Simulation summary

tetragonal CoGePd (P4/nmm) by PET-OMat-S (machine-learned potential) => elastic constant C44 42.95 GPa, Poisson's ratio (Hill average) 0.364, longitudinal speed of sound in a polycrystal 4.803 km/s, transverse speed of sound in a polycrystal 2.218 km/s, elastic Debye temperature 309.7 K
rhombohedral ordered Cd0.2Zn0.8S (R3m) by Stillinger-Weber (force field) => elastic constant C44 25.04 GPa
hexagonal AgIn2Ni3 (P-6m2) by MACE-MPA-0 (machine-learned potential) => elastic constant C44 29.57 GPa
rhombohedral As2Ga4InP3 (R3m) by PET-OMAD-S (machine-learned potential) => elastic constant C44 31.60 GPa
rhombohedral C2N2Nb3Ta (R-3m) by MACE-MPA-0 (machine-learned potential) => elastic constant C44 170.0 GPa, Poisson's ratio (Hill average) 0.349, longitudinal speed of sound in a polycrystal 7.185 km/s, transverse speed of sound in a polycrystal 3.458 km/s, elastic Debye temperature 518.1 K
hexagonal CaS6SnY2 (P-6m2) by PET-OMat-S (machine-learned potential) => elastic constant C44 26.95 GPa
Mo by DFT-PBEsol => elastic constant C44 107.3 GPa, Drude plasma energy (mean over directions) 8.824 eV, resistivity times mean free path, ρλ (mean over directions) 5.862 10⁻¹⁶ Ω m², Poisson's ratio (Hill average) 0.305, longitudinal speed of sound in a polycrystal 6.583 km/s, transverse speed of sound in a polycrystal 3.490 km/s; vs observed: C44 = 106.8 GPa (bcc, single crystal, 298 K, adiabatic), plasma energy = 5.78 eV (from infrared Drude fit, optical), Poisson's ratio = 0.32, longitudinal speed of sound = 6485 m/s (bcc, polycrystal), transverse speed of sound = 3510 m/s, or 3.51 km/s; Mo (Im-3m): product of resistivity and mean free path = 6.2 10⁻¹⁶ Ω m² (film, 295 K, by Fuchs' model, Fuchs-Sondheimer fit of resistivity against thickness)
trigonal As2GaIn2P (P3m1) by PET-MAD-S 1.6 (machine-learned potential) => elastic constant C44 27.67 GPa, Poisson's ratio (Hill average) 0.284, Vickers hardness (empirical estimate) 4.619 GPa, longitudinal speed of sound in a polycrystal 4.422 km/s, transverse speed of sound in a polycrystal 2.430 km/s, elastic Debye temperature 273.4 K
rhombohedral AlAsPTl (R3m) by PET-OMat-S (machine-learned potential) => elastic constant C44 26.12 GPa, Poisson's ratio (Hill average) 0.277, longitudinal speed of sound in a polycrystal 4.186 km/s, transverse speed of sound in a polycrystal 2.324 km/s, elastic Debye temperature 260.6 K
tetragonal As2KMnRu (I-4m2) by PET-OMat-S (machine-learned potential) => elastic constant C44 18.58 GPa
RuCoRh (I4mm) by PET-OMat-S (machine-learned potential) => elastic constant C44 188.3 GPa, Poisson's ratio (Hill average) 0.227, longitudinal speed of sound in a polycrystal 6.008 km/s, transverse speed of sound in a polycrystal 3.570 km/s, elastic Debye temperature 502.2 K
tetragonal Al2Fe (I4/mmm), on the lattice of RuAl2 by DFT-PBEsol => elastic constant C44 128.0 GPa, Poisson's ratio (Hill average) 0.187, longitudinal speed of sound in a polycrystal 6.935 km/s, transverse speed of sound in a polycrystal 4.305 km/s, elastic Debye temperature 590.8 K
trigonal ordered CdS0.5Se0.5 (P3m1) by PET-OMat-S (machine-learned potential) => elastic constant C44 14.25 GPa, Poisson's ratio (Hill average) 0.351, longitudinal speed of sound in a polycrystal 3.749 km/s, transverse speed of sound in a polycrystal 1.795 km/s, elastic Debye temperature 197.9 K
tetragonal ordered GaAs0.8Sb0.2 (I-4m2) by GFN1-xTB (tight binding) => elastic constant C44 33.49 GPa
W by DFT-PBE => elastic constant C44 154.1 GPa, Poisson's ratio (Hill average) 0.283, longitudinal speed of sound in a polycrystal 5.226 km/s, transverse speed of sound in a polycrystal 2.873 km/s, elastic Debye temperature 378.2 K; vs observed: C44 = 151 GPa (bcc, single crystal, 298 K), Poisson's ratio = 0.284 (bcc), longitudinal speed of sound = 5.2 km/s (isotropic material), transverse speed of sound = 2.909 km/s (cubic, 0 K), Debye temperature = 310 K (3-layer polytype, calorimetric, fitted where Cm = half of 3R)
trigonal Al2GaInSb4 (P3m1) by PET-MAD-S 1.6 (machine-learned potential) => elastic constant C44 20.41 GPa, Poisson's ratio (Hill average) 0.274, Vickers hardness (empirical estimate) 3.901 GPa, longitudinal speed of sound in a polycrystal 4.109 km/s, transverse speed of sound in a polycrystal 2.294 km/s, elastic Debye temperature 242.9 K
trigonal Si2Sn (P-3m1) by DFT-PBEsol => elastic constant C44 39.06 GPa
FeCo2Pt4 (R-3m) by PET-OMat-S (machine-learned potential) => elastic constant C44 68.67 GPa
trigonal ordered ZrS1.8Se0.2 (P3m1) by MACE-MPA-0+D3(BJ) (machine-learned potential) => elastic constant C44 6.71 GPa, Poisson's ratio (Hill average) 0.279
hexagonal C2HfSi (P6_3mc) by PET-OMat-S (machine-learned potential) => elastic constant C44 22.00 GPa
Au by DFT-r2SCAN => elastic constant C44 26.58 GPa, Poisson's ratio (Hill average) 0.442, longitudinal speed of sound in a polycrystal 3.111 km/s, transverse speed of sound in a polycrystal 1.004 km/s, elastic Debye temperature 130.9 K; vs observed: C44 = 41.95 GPa (single crystal, 293 K, adiabatic), Poisson's ratio = 0.42 (hard drawn), longitudinal speed of sound = 3.24 km/s (approximate), transverse speed of sound = 1.19 km/s (polycrystal), Debye temperature = 175 K (from electrical resistivity)
Pd by DFT-PBE => elastic constant C44 67.42 GPa, Poisson's ratio (Hill average) 0.388, longitudinal speed of sound in a polycrystal 4.438 km/s, transverse speed of sound in a polycrystal 1.898 km/s, elastic Debye temperature 257.8 K; vs observed: C44 = 71.7 GPa (fcc, 298 K), Poisson's ratio = 0.39 (fcc), longitudinal speed of sound = 4.599 km/s (298 K, quasi-isotropic), transverse speed of sound = 1900 m/s (fcc), Debye temperature = 275 K (fcc, calorimetric, approximate)
Te (P3121) by PET-MAD-S 1.6 (machine-learned potential) => elastic constant C44 22.65 GPa, Poisson's ratio (Hill average) 0.302, longitudinal speed of sound in a polycrystal 2.216 km/s, transverse speed of sound in a polycrystal 1.179 km/s, elastic Debye temperature 118.2 K; vs observed: C44 = 31.2 GPa (trigonal, single crystal), Poisson's ratio = 0.33 (hexagonal), longitudinal speed of sound = 2610 m/s, transverse speed of sound = 1.41 km/s (polycrystal, 98% dense, ultrasonic pulse-echo), Debye temperature = 153 K (low temperature limit)
hexagonal ordered Si0.5Sn0.5 (P6_3mc) by DFT (LDA) => elastic constant C44 31.98 GPa, Poisson's ratio (Hill average) 0.245, Vickers hardness (empirical estimate) 6.078 GPa, longitudinal speed of sound in a polycrystal 5.062 km/s, transverse speed of sound in a polycrystal 2.941 km/s, elastic Debye temperature 327.2 K
rhombohedral Bi2KLiO6 (R3) by MACE-MPA-0 (machine-learned potential) => elastic constant C44 37.27 GPa, Poisson's ratio (Hill average) 0.253, longitudinal speed of sound in a polycrystal 4.164 km/s, transverse speed of sound in a polycrystal 2.395 km/s, elastic Debye temperature 325.7 K
tetragonal C2MoTa (P4/mmm), on the lattice of TaNbC2 by PET-OMat-S (machine-learned potential) => elastic constant C44 122.1 GPa, Poisson's ratio (Hill average) 0.261, longitudinal speed of sound in a polycrystal 6.428 km/s, transverse speed of sound in a polycrystal 3.655 km/s, elastic Debye temperature 538.7 K
hexagonal PSnTi2 (P6_3/mmc) by PET-OMat-S (machine-learned potential) => elastic constant C44 87.07 GPa, Poisson's ratio (Hill average) 0.294, longitudinal speed of sound in a polycrystal 5.519 km/s, transverse speed of sound in a polycrystal 2.983 km/s, elastic Debye temperature 377.3 K
CdZn3SSe3 (R3m) by PET-OMAD-S (machine-learned potential) => elastic constant C44 21.51 GPa, Poisson's ratio (Hill average) 0.325, longitudinal speed of sound in a polycrystal 4.261 km/s, transverse speed of sound in a polycrystal 2.171 km/s, elastic Debye temperature 255.0 K
NaTl-type LiZn by DFT-PBEsol => elastic constant C44 52.37 GPa, melting point 717.4 K, Poisson's ratio (Hill average) 0.242, longitudinal speed of sound in a polycrystal 4.542 km/s, transverse speed of sound in a polycrystal 2.650 km/s, elastic Debye temperature 363.9 K
hexagonal CoFe2Mn (P-6m2) by PET-OMat-S (machine-learned potential) => elastic constant C44 110.9 GPa, Poisson's ratio (Hill average) 0.235, longitudinal speed of sound in a polycrystal 6.337 km/s, transverse speed of sound in a polycrystal 3.730 km/s, elastic Debye temperature 566.5 K
trigonal AlBaCdSi2 (P3m1) by MACE-MPA-0 (machine-learned potential) => elastic constant C44 19.70 GPa
rhombohedral Al3As4Ga2P (R3m) by GFN1-xTB (tight binding) => elastic constant C44 27.06 GPa, Poisson's ratio (Hill average) 0.289, Vickers hardness (empirical estimate) 4.683 GPa, longitudinal speed of sound in a polycrystal 5.059 km/s, transverse speed of sound in a polycrystal 2.756 km/s, elastic Debye temperature 324.6 K